Relaxed structures from a DFT study of Fe on Zr's site in PbZrO3 (Pbam)

They can include metastable forms and reference structures, such as a clean host or a free molecule. Learned potentials proposed many of the starting structures, and made any amorphous part.

A periodic cell (FeO96Pb32Zr31, charge -1, atomic moments summing to 4.8 μB), relaxed in r2SCAN:
160
Lattice="0 11.8259 -8.2202 0 -11.8259 -8.2202 -11.8314 0 -8.2202" pbc="T T T"
O -8.878 -0.008 -22.449
Pb -10.686 1.633 -20.691
O -10.25 4.14 -20.588
O -10.523 -1.851 -20.55
O -5.911 -0.003 -18.87
O -8.846 -0.034 -18.613
Zr -10.418 -7.384 -18.475
Zr -10.298 -1.467 -18.491
Zr -7.462 1.464 -18.497
Zr -10.414 4.45 -18.512
O -11.646 -9.014 -18.256
O -9.09 -3.114 -18.27
O -6.125 -2.813 -18.251
O -11.656 2.827 -18.255
O -8.716 3.073 -18.26
O -5.729 2.81 -18.24
Pb -10.62 1.533 -16.452
Pb -7.684 4.382 -16.451
Pb -10.089 7.444 -16.453
Pb -10.615 -10.183 -16.367
O -10.111 -7.126 -16.393
O -7.697 -4.766 -16.437
Pb -10.102 -4.483 -16.354
Pb -7.146 -1.533 -16.442
O -10.66 -1.126 -16.432
O -4.749 -1.143 -16.434
O -7.096 1.136 -16.436
O -1.176 1.183 -16.429
Pb -4.71 1.529 -16.44
O -10.064 4.761 -16.439
O -7.702 7.033 -16.436
Pb -7.768 -7.44 -16.332
O -11.602 -8.985 -14.556
O -9.065 -3.093 -14.628
O -3.156 -3.094 -14.629
O -6.11 -2.826 -14.628
O -11.639 2.806 -14.618
O -5.725 2.809 -14.627
O -8.685 3.095 -14.622
O -2.763 3.108 -14.618
O -9.068 8.732 -14.634
O -8.677 -8.747 -14.537
Zr -7.444 -10.387 -14.382
Zr -4.498 -7.384 -14.381
Fe -10.488 -7.349 -14.383
Zr -7.342 -4.445 -14.377
Zr -10.3 -1.476 -14.374
Zr -4.387 -1.467 -14.377
Zr -7.458 1.465 -14.378
Zr -1.552 1.471 -14.385
Zr -10.419 4.445 -14.376
Zr -4.502 4.44 -14.379
Zr -7.349 7.371 -14.381
Zr -10.303 10.36 -14.384
O -11.818 -5.931 -14.256
O -5.935 -5.929 -14.246
O -8.881 -0.002 -14.225
O -2.971 0.014 -14.235
O -5.919 5.91 -14.231
O -8.926 -5.913 -14.085
O -2.973 -5.909 -13.999
O -5.928 -0.007 -13.994
O -0.013 0.002 -14.024
O -8.881 5.906 -14
O -2.961 5.906 -14.006
Pb -7.838 -7.447 -12.501
Pb -10.074 -4.559 -12.405
Pb -4.765 -10.362 -12.328
O -7.235 -10.014 -12.324
O -4.285 -7.753 -12.328
Pb -1.812 -7.384 -12.32
Pb -4.122 -4.453 -12.317
O -7.566 -4.101 -12.336
O -1.638 -4.08 -12.327
O -10.523 -1.852 -12.326
O -4.594 -1.841 -12.327
Pb -7.082 -1.469 -12.311
Pb -1.138 -1.439 -12.309
Pb -10.682 1.466 -12.315
Pb -4.77 1.474 -12.31
O -7.248 1.84 -12.324
O -1.333 1.842 -12.331
O -10.21 4.073 -12.319
O -4.293 4.075 -12.328
Pb -7.735 4.446 -12.309
Pb -1.779 4.447 -12.337
Pb -10.037 7.394 -12.299
Pb -4.117 7.371 -12.329
O -7.561 7.739 -12.328
O -4.593 9.98 -12.324
Pb -7.075 10.349 -12.312
O -2.966 -5.916 -10.661
O -5.926 -0.008 -10.653
O -2.967 5.909 -10.652
O -8.91 -5.893 -10.638
O -0.021 -0.018 -10.633
O -8.886 5.903 -10.63
O -8.871 -0.006 -10.452
O -5.9 -5.892 -10.388
O -0.009 -5.917 -10.412
O -2.973 0.003 -10.427
O -5.915 5.922 -10.441
O -0.024 5.902 -10.416
Zr -1.539 -10.356 -10.271
Zr -4.508 -7.381 -10.275
Zr -7.359 -4.466 -10.291
Zr -1.428 -4.448 -10.275
Zr -10.294 -1.468 -10.274
Zr -4.387 -1.471 -10.275
Zr -7.463 1.473 -10.268
Zr -1.525 1.458 -10.278
Zr -4.506 4.447 -10.275
Zr -7.354 7.378 -10.265
Zr -1.432 7.377 -10.271
Zr -4.383 10.357 -10.27
O -2.768 -8.726 -10.037
O -9.047 -3.067 -9.985
O -3.164 -3.108 -10.033
O -6.125 -2.82 -10.04
O -0.207 -2.822 -10.023
O -5.714 2.796 -10.049
O -8.698 3.086 -10.024
O -2.772 3.088 -10.027
O -3.163 8.719 -10.03
O -0.199 9.005 -10.017
Pb -1.728 -7.438 -8.206
O -4.136 -7.055 -8.217
O -1.79 -4.79 -8.22
Pb -4.182 -4.394 -8.214
Pb -7.139 -1.559 -8.231
Pb -1.206 -1.532 -8.218
O -10.654 -1.136 -8.219
O -4.74 -1.149 -8.219
O -7.1 1.14 -8.216
O -1.182 1.145 -8.214
Pb -4.701 1.53 -8.226
Pb -1.748 4.371 -8.232
O -4.14 4.768 -8.218
O -1.796 7.044 -8.215
Pb -4.179 7.437 -8.21
Pb -1.196 10.308 -8.213
O -3.144 -3.104 -6.401
O -6.108 -2.831 -6.409
O -0.183 -2.839 -6.42
O -5.716 2.801 -6.394
O -2.769 3.094 -6.408
O -0.193 8.999 -6.423
Zr -1.41 -4.476 -6.161
Zr -4.377 -1.48 -6.161
Zr -1.541 1.463 -6.158
Zr -1.427 7.379 -6.159
O -2.968 0 -6.016
O -0.012 5.908 -6.013
O -5.913 -0.017 -5.774
O -0.015 -0.012 -5.774
O -1.621 -4.096 -4.109
Pb -1.151 -1.475 -4.102
O -1.335 1.839 -4.105
O -0.02 -0.011 -2.442
O -2.964 0 -2.185

A periodic cell (FeO96Pb32Zr31, charge +1, atomic moments summing to 2.9 μB), relaxed in r2SCAN:
160
Lattice="0 11.8259 -8.2202 0 -11.8259 -8.2202 -11.8314 0 -8.2202" pbc="T T T"
O -8.887 0.013 -22.401
O -11.797 0.109 -22.241
Pb -10.687 1.536 -20.573
O -10.532 -1.847 -20.54
O -11.814 0.025 -18.872
O -5.926 0.008 -18.871
O -8.849 -0.024 -18.633
O -11.82 5.929 -18.639
Zr -10.414 -7.388 -18.476
Zr -10.295 -1.46 -18.474
Zr -7.461 1.478 -18.496
Zr -10.418 4.448 -18.491
O -11.661 2.832 -18.28
O -8.713 3.107 -18.35
O -11.635 -9.021 -18.237
O -9.097 -3.112 -18.237
O -6.137 -2.806 -18.241
O -5.73 2.814 -18.23
Pb -7.158 -1.511 -16.453
Pb -10.609 -10.169 -16.361
O -7.709 -4.801 -16.418
Pb -10.105 -4.452 -16.375
O -10.666 -1.12 -16.424
O -4.772 -1.134 -16.422
O -7.12 1.159 -16.427
Pb -10.64 1.526 -16.434
Pb -4.727 1.526 -16.443
Pb -7.676 4.403 -16.436
O -10.096 4.723 -16.449
O -7.715 7.01 -16.425
Pb -10.098 7.458 -16.427
Pb -7.724 -7.402 -16.321
O -10.145 -7.14 -16.247
O -11.503 -8.752 -14.575
O -9.067 -3.108 -14.64
O -3.156 -3.075 -14.618
O -6.105 -2.859 -14.629
O -0.208 -2.796 -14.618
O -11.64 2.794 -14.588
O -5.707 2.794 -14.599
O -8.677 3.124 -14.576
O -9.058 8.754 -14.622
O -8.788 -8.661 -14.486
O -2.696 3.146 -14.531
Zr -7.469 -10.367 -14.359
Fe -10.383 -7.353 -14.358
Zr -4.521 -7.364 -14.368
Zr -7.349 -4.41 -14.374
Zr -10.303 -1.48 -14.356
Zr -4.418 -1.489 -14.362
Zr -7.469 1.468 -14.36
Zr -10.43 4.447 -14.363
Zr -4.494 4.437 -14.367
Zr -7.351 7.374 -14.37
Zr -10.307 10.374 -14.374
O -11.734 -6.078 -14.251
Zr -1.605 1.403 -14.349
O -6.007 -5.961 -14.232
O -8.908 0.016 -14.209
O -3.017 0.028 -14.218
O -5.941 5.883 -14.222
O -9.04 -5.996 -14.101
O -2.996 -5.891 -13.998
O -5.965 -0.021 -13.964
O -8.9 5.91 -14
O -2.946 5.912 -14.01
O -10.312 -7.625 -12.481
Pb -7.787 -7.423 -12.424
Pb -1.711 4.399 -12.431
Pb -4.759 -10.359 -12.316
O -7.221 -9.967 -12.324
O -4.305 -7.748 -12.319
Pb -1.832 -7.408 -12.306
Pb -10.101 -4.556 -12.347
Pb -4.127 -4.447 -12.292
O -7.619 -4.164 -12.339
O -1.636 -4.068 -12.312
O -10.529 -1.863 -12.313
O -4.602 -1.836 -12.309
Pb -10.695 1.465 -12.317
Pb -4.796 1.492 -12.297
O -7.257 1.865 -12.303
O -1.319 1.875 -12.326
O -10.249 4.101 -12.286
O -4.312 4.085 -12.314
Pb -7.71 4.458 -12.336
Pb -10.038 7.398 -12.292
Pb -4.096 7.354 -12.295
O -7.584 7.709 -12.31
O -4.604 10.003 -12.321
Pb -7.078 10.355 -12.312
Pb -1.143 -1.53 -12.243
Pb -7.096 -1.427 -12.248
O -2.978 -5.897 -10.652
O -8.92 -5.91 -10.641
O -5.941 -0.003 -10.621
O -8.895 5.891 -10.557
O -2.973 5.921 -10.616
O -8.874 -0.001 -10.453
O -5.916 -5.903 -10.371
O -0.013 -5.923 -10.363
O -2.942 -0.028 -10.414
O -5.915 5.926 -10.423
Zr -4.501 -7.38 -10.255
Zr -7.366 -4.461 -10.277
Zr -1.433 -4.461 -10.258
Zr -10.294 -1.463 -10.259
Zr -4.384 -1.472 -10.256
Zr -1.541 1.464 -10.268
Zr -4.492 4.449 -10.277
Zr -7.35 7.373 -10.25
Zr -1.429 7.355 -10.264
Zr -4.39 10.362 -10.259
Zr -1.54 -10.352 -10.25
Zr -7.479 1.496 -10.242
O -2.754 -8.708 -10.06
O -0.244 -2.782 -10.053
O -3.162 8.731 -10.053
O -9.065 -3.084 -9.979
O -3.173 -3.116 -10.008
O -6.137 -2.824 -10.041
O -5.741 2.814 -10.018
O -8.736 3.088 -9.958
O -2.807 3.058 -9.976
O -0.207 9.008 -9.999
O -1.174 -10.544 -8.162
Pb -1.683 -7.467 -8.182
O -4.124 -7.082 -8.2
O -1.766 -4.806 -8.202
Pb -4.171 -4.409 -8.2
Pb -7.127 -1.541 -8.207
Pb -1.216 -1.532 -8.185
O -4.741 -1.168 -8.202
O -10.65 -1.127 -8.206
O -1.178 1.15 -8.208
O -7.154 1.169 -8.191
Pb -4.721 1.562 -8.203
Pb -1.775 4.358 -8.208
O -4.152 4.784 -8.2
O -1.788 7.071 -8.205
Pb -4.171 7.427 -8.223
Pb -1.199 10.265 -8.226
O -3.08 -3.099 -6.382
O -0.14 -2.899 -6.439
O -6.092 -2.847 -6.396
O -5.781 2.846 -6.413
O -2.798 3.082 -6.401
Zr -1.402 -4.478 -6.158
Zr -4.372 -1.488 -6.149
Zr -1.553 1.458 -6.143
Zr -1.439 7.381 -6.149
O -2.988 0.005 -6.01
O -0.02 5.912 -6.009
O -5.949 0.007 -5.791
O -0.042 -0.045 -5.771
O -1.577 -4.128 -4.112
Pb -1.158 -1.478 -4.058
O -1.343 1.832 -4.091
O -0.029 -0.015 -2.422
O -2.97 0.009 -2.153

A periodic cell (FeO96Pb32Zr31, charge +3, atomic moments summing to 2.8 μB), relaxed in r2SCAN:
160
Lattice="0 11.8259 -8.2202 0 -11.8259 -8.2202 -11.8314 0 -8.2202" pbc="T T T"
O -11.776 0.113 -22.269
O -8.881 0.07 -22.33
Pb -10.644 1.484 -20.611
O -10.518 -1.836 -20.542
O -5.902 0.093 -18.98
O -11.752 0.072 -18.842
O -8.759 -0.049 -18.71
O -11.771 -5.873 -18.585
O -11.607 6.058 -18.633
Zr -10.255 -1.435 -18.492
Zr -7.425 1.534 -18.495
Zr -10.387 4.4 -18.521
O -9.099 -3.141 -18.264
O -6.167 -2.749 -18.288
O -11.718 2.923 -18.267
O -11.651 -8.997 -18.234
O -5.783 2.894 -18.138
O -8.842 2.956 -18.13
Pb -7.697 -7.4 -16.456
O -4.777 -1.136 -16.451
O -7.111 1.117 -16.456
Pb -10.602 1.532 -16.468
Pb -7.652 4.372 -16.451
O -10.061 4.84 -16.497
O -7.732 7.046 -16.479
Pb -10.604 -10.197 -16.42
O -7.646 -4.813 -16.402
Pb -10.102 -4.44 -16.421
Pb -7.139 -1.498 -16.434
O -10.619 -1.146 -16.443
Pb -4.705 1.539 -16.427
Pb -10.141 7.439 -16.389
O -10.14 -7.087 -16.256
O -11.486 -8.755 -14.656
O -3.087 -3.012 -14.696
O -9.025 -3.123 -14.615
O -6.023 -2.965 -14.63
O -0.185 -2.793 -14.596
O -11.643 2.815 -14.627
O -5.7 2.793 -14.607
O -8.686 3.111 -14.638
O -2.687 3.14 -14.557
O -9.036 8.761 -14.565
O -8.714 -8.581 -14.527
Fe -10.444 -7.334 -14.441
Zr -7.379 -4.402 -14.356
Zr -10.306 -1.481 -14.376
Zr -4.412 -1.496 -14.364
Zr -1.598 1.396 -14.362
Zr -7.471 1.457 -14.38
Zr -10.426 4.463 -14.409
Zr -4.48 4.451 -14.375
Zr -7.343 7.379 -14.401
Zr -10.273 10.39 -14.376
Zr -4.53 -7.402 -14.338
O -11.749 -6.119 -14.296
O -8.923 0.023 -14.224
O -3.022 0.037 -14.244
O -5.944 5.874 -14.238
O -9.068 -5.984 -14.055
O -3.071 -5.852 -14.04
O -5.973 -0.04 -14.02
O -8.884 5.906 -14.042
O -2.936 5.919 -14.018
O -6.324 -6.285 -13.894
Pb -7.976 -7.411 -12.723
O -10.282 -7.709 -12.51
Pb -10.685 1.447 -12.357
Pb -1.74 4.388 -12.434
Pb -7.695 4.491 -12.405
O -7.328 -9.493 -12.32
O -4.247 -7.772 -12.306
Pb -1.814 -7.397 -12.348
Pb -10.122 -4.393 -12.291
O -7.605 -4.089 -12.336
O -1.631 -4.055 -12.319
O -10.523 -1.889 -12.331
O -4.579 -1.816 -12.316
Pb -1.129 -1.551 -12.254
Pb -4.795 1.486 -12.339
O -7.266 1.843 -12.324
O -1.32 1.868 -12.341
O -10.236 4.115 -12.326
O -4.266 4.083 -12.318
Pb -10.014 7.447 -12.317
O -7.558 7.655 -12.32
O -4.593 9.989 -12.33
Pb -7.103 10.339 -12.266
Pb -4.128 -4.438 -12.186
Pb -7.105 -1.427 -12.24
Pb -4.094 7.36 -12.235
O -8.55 -6.272 -10.914
O -2.906 -5.928 -10.658
O -11.798 -0.005 -10.647
O -5.912 0.013 -10.614
O -2.895 5.88 -10.592
O -8.812 -0.088 -10.466
O -8.816 5.827 -10.505
O -5.738 -5.776 -10.355
O -2.903 -0.055 -10.41
O -5.832 5.989 -10.448
Zr -1.521 -10.349 -10.257
Zr -4.473 -7.393 -10.258
Zr -7.312 -4.48 -10.31
Zr -1.403 -4.465 -10.26
Zr -10.288 -1.489 -10.26
Zr -4.369 -1.456 -10.264
Zr -7.473 1.481 -10.266
Zr -1.527 1.463 -10.283
Zr -10.402 4.435 -10.315
Zr -4.484 4.447 -10.267
Zr -1.37 7.335 -10.267
Zr -7.327 7.372 -10.254
Zr -4.391 10.37 -10.279
O -9.178 -3.274 -10.13
O -3.206 -3.15 -10.06
O -6.168 -2.805 -10.072
O -0.238 -2.753 -10.078
O -3.174 8.718 -10.088
O -2.776 -8.749 -10.023
O -5.783 2.851 -10.025
O -0.243 9.054 -10.033
O -8.786 3.022 -9.944
O -2.847 3.023 -9.946
Pb -4.66 1.569 -8.264
O -1.158 -10.578 -8.179
Pb -1.667 -7.468 -8.186
O -4.095 -7.048 -8.201
O -1.761 -4.777 -8.217
Pb -4.182 -4.46 -8.236
Pb -7.108 -1.551 -8.225
Pb -1.183 -1.538 -8.214
O -10.588 -1.177 -8.214
O -4.756 -1.148 -8.197
O -7.186 1.164 -8.184
O -1.199 1.151 -8.218
Pb -1.789 4.36 -8.2
O -4.231 4.775 -8.173
O -1.748 7.092 -8.22
Pb -4.127 7.459 -8.235
Pb -1.208 10.258 -8.19
O -0.089 -2.931 -6.47
O -3.037 -3.05 -6.367
O -6.081 -2.836 -6.414
O -5.705 2.772 -6.437
O -2.801 3.098 -6.381
Zr -1.431 -4.443 -6.168
Zr -7.402 1.455 -6.178
Zr -1.534 1.451 -6.169
Zr -4.37 -1.51 -6.147
Zr -1.448 7.393 -6.145
O -3.056 0.073 -5.964
O -0.039 5.903 -6.038
O -0.042 -0.056 -5.791
O -5.982 0.046 -5.676
Pb -4.573 1.402 -4.159
O -1.518 -4.14 -4.111
O -1.332 1.835 -4.103
Pb -1.174 -1.489 -4.004
O -2.949 -0.002 -2.225

A periodic cell (FeO48Pb16Zr15, charge +4, atomic moments summing to 2 μB), relaxed in r2SCAN with forces of up to 0.17 eV/Å left:
80
Lattice="-5.9157 0 8.2202 5.9157 0 8.2202 0 11.8259 0" pbc="T T T"
O 0.265 3.198 1.829
O -0.137 8.97 1.795
Zr -1.375 7.297 2.046
Fe 1.473 4.427 2.066
O 0.227 5.85 2.198
O 0.183 0.196 2.307
O 1.557 4.181 3.944
Pb -1.709 4.283 3.998
Pb 1.548 7.143 4.047
O -1.346 1.842 4.124
O -1.526 7.644 4.101
O 1.245 10.039 4.133
Pb 1.147 1.411 4.249
Pb -1.15 10.159 4.296
O 2.995 5.935 5.6
O -0.078 11.823 5.912
O -3.168 0.119 5.981
O -3.019 5.955 6.038
O 0.107 5.963 5.983
O 2.775 0.155 6.118
Zr -1.615 1.438 6.187
Zr 4.347 1.45 6.183
O 3.179 3.17 6.223
Zr 1.409 4.409 6.207
Zr -1.417 7.309 6.19
Zr -4.401 10.289 6.179
Zr 1.565 10.315 6.181
O -0.19 9.018 6.335
O 0.186 2.815 6.357
O -3.041 8.835 6.357
O -2.77 3.128 6.474
O 2.87 8.789 6.541
Pb 1.164 1.412 8.136
O 4.729 1.345 8.231
O 1.77 4.715 8.206
O 4.179 6.96 8.204
Pb -4.216 7.362 8.187
Pb 1.797 7.391 8.248
Pb -1.253 10.233 8.155
Pb 4.726 10.195 8.219
O 1.166 10.652 8.25
O -4.664 10.773 8.227
O -1.297 1.19 8.281
Pb -4.672 1.566 8.327
Pb 4.263 4.329 8.3
Pb -1.82 4.359 8.298
O -1.623 7.144 8.274
O -4.185 4.718 8.451
O -3.175 8.66 10.031
O 2.869 8.713 10.022
O 0.118 2.836 10.09
O -0.263 9.125 10.118
O -2.926 3.086 10.168
O 3.21 3.121 10.162
Zr 1.635 10.306 10.237
Zr 4.369 1.375 10.308
Zr -1.497 1.501 10.317
Zr 1.408 4.437 10.287
Zr -1.451 7.382 10.285
Zr -4.378 10.294 10.305
O 2.98 11.811 10.411
O 0.044 5.971 10.545
O 2.988 5.903 10.574
O 0.048 0.039 10.719
O -2.914 5.805 10.68
O -2.603 11.473 10.834
Pb -1.002 10.34 12.004
Pb -1.999 4.317 12.32
Pb 1.794 7.259 12.329
O 1.251 9.911 12.299
Pb 1.224 1.526 12.406
O -1.324 2.01 12.357
O 1.668 4.129 12.368
O -1.499 8.229 12.368
O -0.356 11.546 13.763
O -0.052 5.839 14.197
Zr 1.419 4.408 14.381
Zr -1.412 7.39 14.376
O 0.302 2.651 14.572
O -0.035 8.847 14.852

A periodic cell (FeO96Pb32Zr31, charge +4, atomic moments summing to 2 μB), relaxed in r2SCAN with forces of up to 0.14 eV/Å left:
160
Lattice="0 11.8259 -8.2202 0 -11.8259 -8.2202 -11.8314 0 -8.2202" pbc="T T T"
Zr -10.291 -1.428 -22.591
O -8.835 0.009 -22.385
O -11.732 0.171 -22.268
O -10.533 -1.818 -20.539
Pb -10.654 1.476 -20.496
O -5.971 0.023 -18.908
O -8.894 0.062 -18.691
O -11.756 5.965 -18.722
Zr -10.402 -7.377 -18.48
Zr -10.267 -1.449 -18.457
Zr -7.444 1.486 -18.467
Zr -10.411 4.451 -18.484
O -8.653 3.193 -18.404
O -9.022 -3.066 -18.256
O -6.072 -2.823 -18.255
O -11.632 2.858 -18.285
O -5.701 2.8 -18.219
Pb -10.127 -4.423 -16.451
Pb -7.152 -1.517 -16.516
Pb -4.682 1.54 -16.476
O -10.044 4.757 -16.483
O -7.688 6.983 -16.459
Pb -10.594 -10.292 -16.393
Pb -7.687 -7.392 -16.355
O -7.615 -4.724 -16.39
O -10.549 -1.135 -16.39
O -4.756 -1.113 -16.445
O -7.15 1.144 -16.41
Pb -10.676 1.547 -16.438
Pb -7.654 4.43 -16.417
Pb -10.114 7.485 -16.376
O -10.066 -7.027 -16.221
O -11.696 2.878 -14.662
O -11.503 -8.636 -14.64
O -9.127 -3.208 -14.613
O -3.141 -3.101 -14.647
O -0.194 -2.773 -14.627
O -6.186 -2.701 -14.585
O -5.727 2.781 -14.57
O -8.747 3.01 -14.606
O -2.709 3.121 -14.558
O -9.047 8.754 -14.62
O -8.798 -8.623 -14.517
Zr -7.443 -10.35 -14.406
Fe -10.345 -7.367 -14.388
Zr -4.524 -7.352 -14.356
Zr -7.37 -4.402 -14.388
Zr -4.313 -1.492 -14.448
Zr -10.407 4.441 -14.361
Zr -4.465 4.444 -14.38
Zr -7.321 7.366 -14.388
Zr -10.28 -1.522 -14.321
Zr -1.575 1.407 -14.342
Zr -7.417 1.517 -14.336
O -11.783 5.951 -14.255
O -11.598 -5.969 -14.226
O -2.953 0.004 -14.239
O -5.875 5.92 -14.229
O -5.928 -5.845 -14.091
O -8.841 5.885 -14.051
O -2.955 -5.899 -14.012
O -11.763 0.006 -14.028
O -2.917 5.906 -14.019
O -8.834 -5.966 -13.948
O -8.541 -0.352 -13.858
O -5.865 -0.003 -13.924
Pb -6.913 -1.447 -12.622
O -10.261 -7.658 -12.498
Pb -7.898 -7.491 -12.389
Pb -10.287 -4.624 -12.422
Pb -4.162 -4.515 -12.353
O -4.644 -1.895 -12.353
Pb -1.73 4.376 -12.358
O -4.589 10.039 -12.355
Pb -7.081 10.365 -12.378
Pb -4.715 -10.349 -12.303
O -7.241 -9.83 -12.334
O -4.271 -7.738 -12.314
Pb -1.819 -7.437 -12.29
O -1.566 -4.058 -12.322
O -7.439 -3.551 -12.298
O -10.578 -1.889 -12.289
Pb -4.724 1.577 -12.255
O -7.251 1.919 -12.302
O -1.318 1.881 -12.323
O -10.218 4.14 -12.287
O -4.262 4.072 -12.319
Pb -7.681 4.484 -12.27
Pb -10.013 7.4 -12.324
Pb -4.078 7.355 -12.337
O -7.543 7.693 -12.326
Pb -1.115 -1.598 -12.239
Pb -10.671 1.462 -12.193
O -8.831 -5.87 -10.872
O -6.254 -0.301 -10.841
O -2.998 -5.849 -10.618
O -0.002 0.025 -10.6
O -2.989 5.948 -10.607
O -5.97 -5.924 -10.488
O -8.89 5.93 -10.508
O -3.042 -11.737 -10.378
O -0.005 -5.936 -10.352
O -9.055 0.146 -10.411
O -3.106 0.086 -10.432
O -5.945 5.86 -10.425
Zr -4.518 -7.355 -10.267
Zr -1.416 -4.466 -10.269
Zr -7.35 -4.389 -10.262
Zr -10.297 -1.479 -10.264
Zr -4.399 -1.523 -10.265
Zr -1.575 1.439 -10.273
Zr -7.51 1.482 -10.276
Zr -4.475 4.432 -10.263
Zr -7.318 7.386 -10.27
Zr -1.409 7.369 -10.275
Zr -4.381 10.359 -10.303
Zr -1.548 -10.353 -10.246
O -2.729 -8.673 -10.062
O -5.641 2.678 -10.107
O -11.567 2.768 -10.057
O -3.099 8.784 -10.067
O -3.079 -3.012 -9.996
O -0.179 -2.792 -10.042
O -8.669 3.139 -9.978
O -2.747 3.111 -10.014
O -8.998 -3.028 -9.897
O -0.156 8.981 -9.949
O -5.968 -2.96 -9.829
Pb -4.128 7.393 -8.29
O -1.153 -10.504 -8.167
Pb -1.686 -7.487 -8.196
O -4.149 -7.097 -8.208
O -1.711 -4.78 -8.208
Pb -4.166 -4.405 -8.239
Pb -7.144 -1.547 -8.223
Pb -1.179 -1.547 -8.187
O -10.648 -1.072 -8.201
O -4.758 -1.033 -8.237
O -7.127 1.183 -8.229
O -1.193 1.176 -8.221
Pb -4.646 1.561 -8.161
Pb -1.746 4.343 -8.165
O -4.173 4.774 -8.199
O -1.761 7.059 -8.223
Pb -1.186 10.259 -8.241
O -3.075 -3.079 -6.409
O -0.13 -2.868 -6.411
O -6.087 -2.813 -6.423
O -5.815 2.907 -6.426
O -2.81 3.075 -6.381
Zr -1.394 -4.482 -6.182
Zr -4.356 -1.471 -6.187
Zr -1.411 7.367 -6.156
Zr -1.519 1.472 -6.136
O -2.948 0.002 -6.022
O -5.939 0.069 -5.773
O -1.548 -4.115 -4.124
Pb -1.163 -1.466 -4.108
O -1.331 1.838 -4.089
O -0.081 -0.04 -2.411

A periodic cell (FeO48Pb16Zr15, charge -4, atomic moments summing to 3.7 μB), relaxed in r2SCAN with forces of up to 0.13 eV/Å left:
80
Lattice="-5.9157 0 8.2202 5.9157 0 8.2202 0 11.8259 0" pbc="T T T"
O -0.306 9.131 1.866
O 0.221 2.62 2.082
Fe 0.627 4.516 2.125
Zr -1.483 7.459 2.066
O 0.279 6.387 2.165
O 0.002 11.806 2.483
Pb -1.62 4.352 3.878
Pb 1.75 7.285 3.905
Pb 1.174 1.637 4.025
O 1.504 4.178 4.111
O -1.625 7.714 4.11
O 1.331 9.965 4.12
O -1.376 1.808 4.163
Pb -1.126 10.388 4.157
O 0.02 11.822 5.829
O -2.974 5.92 5.886
O 2.944 5.915 5.87
O 0.021 5.945 6.046
Zr 1.557 10.368 6.149
O 3.06 11.72 6.061
O -2.907 11.78 6.058
Zr -1.536 1.493 6.196
Zr 4.377 1.51 6.167
O 2.983 2.949 6.245
Zr 1.438 4.452 6.192
Zr -1.415 7.36 6.174
Zr -4.353 10.352 6.202
O -3.162 8.696 6.267
O 0.14 2.825 6.4
O -0.17 9.015 6.357
O 2.814 8.755 6.518
O -2.885 3.003 6.568
Pb 4.706 10.305 8.135
O -1.107 1.05 8.218
O 4.657 1.285 8.237
Pb 1.221 1.59 8.171
O -4.869 4.266 8.227
O 1.718 4.672 8.247
O 4.195 6.981 8.235
O -1.593 7.317 8.236
Pb 1.752 7.391 8.163
Pb -1.185 10.243 8.168
O -4.718 10.591 8.225
O 1.175 10.685 8.217
Pb -4.575 1.915 8.344
Pb -1.977 4.536 8.419
Pb 4.393 4.461 8.377
Pb -4.142 7.109 8.418
O 2.749 8.72 9.944
O -2.723 2.973 10.03
O 0.242 2.753 10.097
O -0.185 9.079 10.056
O 3.162 3.074 10.207
O -3.212 8.661 10.154
Zr -1.488 1.373 10.256
Zr 4.373 1.402 10.279
Zr 1.423 4.442 10.297
Zr -1.343 7.416 10.318
Zr -4.404 10.338 10.261
Zr 1.525 10.353 10.29
O 0.078 5.974 10.399
O 3.009 11.739 10.435
O -2.93 11.75 10.371
O -2.835 5.947 10.517
O 3.02 5.867 10.6
O 0.05 11.802 10.672
Pb -2.113 4.301 12.023
O -1.368 1.701 12.298
O 1.502 4.107 12.348
O 1.348 9.951 12.337
Pb 1.12 1.57 12.392
O -1.544 7.738 12.354
Pb -1.134 10.373 12.427
Pb 1.783 7.396 12.53
O 0.002 11.773 14.022
O 0.094 6.006 14.282
O 0.171 2.735 14.382
Zr 1.427 4.44 14.379
Zr -1.444 7.334 14.365
O -0.237 9.032 14.575

A periodic cell (FeO48Pb16Zr15, charge -4, atomic moments summing to 3.9 μB), relaxed in r2SCAN with forces of up to 0.14 eV/Å left:
80
Lattice="-5.9157 0 8.2202 5.9157 0 8.2202 0 11.8259 0" pbc="T T T"
O -0.291 9.133 1.887
Fe 1.289 4.455 1.999
Zr -1.422 7.425 2.028
O 0.181 2.702 2.179
O 0.143 6.146 2.161
O -0.03 0.003 2.443
Pb 1.696 7.274 3.842
Pb 1.269 1.714 3.956
Pb -1.793 4.478 3.997
O -1.63 1.78 4.147
O 1.687 4.146 4.125
O -1.593 7.781 4.076
O 1.288 10.003 4.107
Pb -1.144 10.431 4.058
O -2.871 5.886 5.657
O -0.043 11.819 5.835
O 2.997 5.893 5.877
O 0.031 5.978 5.949
Zr 4.396 1.502 6.143
Zr -1.413 7.415 6.131
Zr 1.518 10.397 6.119
O -2.939 11.786 6.124
O 2.986 11.802 6.115
Zr -1.547 1.493 6.167
Zr -4.464 4.451 6.228
Zr 1.401 4.483 6.162
Zr -4.375 10.357 6.196
O 0.182 2.805 6.26
O -3.205 8.66 6.256
O 3.087 3.059 6.428
O -0.172 9.024 6.402
O -2.876 3.043 6.531
O 2.786 8.789 6.464
Pb 1.223 1.554 8.14
O -1.111 1.129 8.22
O 4.729 1.344 8.222
O -5.142 4.064 8.208
Pb 4.213 4.39 8.191
O 1.633 4.728 8.229
Pb -4.228 7.065 8.235
O 4.165 7.111 8.208
O -1.638 7.251 8.206
Pb 1.751 7.494 8.183
Pb -1.194 10.318 8.175
Pb 4.696 10.319 8.161
O -4.75 10.602 8.219
O 1.143 10.738 8.207
Pb -2.023 4.618 8.336
Pb -4.686 1.826 8.361
O 3.14 3.119 10.032
O 2.736 8.755 9.977
O -0.168 9.038 10.005
O -2.849 3.016 10.075
Zr -1.536 1.448 10.248
O 0.225 2.768 10.239
O -3.171 8.704 10.207
Zr -4.396 10.346 10.246
Zr 4.366 1.486 10.3
Zr 1.391 4.471 10.263
Zr -1.388 7.439 10.284
Zr 1.509 10.395 10.283
O -2.979 11.808 10.331
O 2.965 11.805 10.329
O 0.065 5.997 10.491
O -2.905 5.91 10.561
O 3.018 5.894 10.584
O -0.048 11.789 10.637
Pb -1.953 4.374 12.127
O -1.551 1.699 12.299
O 1.732 4.095 12.327
O -1.547 7.729 12.334
O 1.323 10.014 12.325
Pb 1.192 1.65 12.358
Pb 1.796 7.417 12.416
Pb -1.145 10.418 12.401
O -0.031 11.796 14.036
O 0.162 2.788 14.2
O 0.159 6.069 14.322
Zr -1.448 7.384 14.348
O -0.264 9.079 14.546
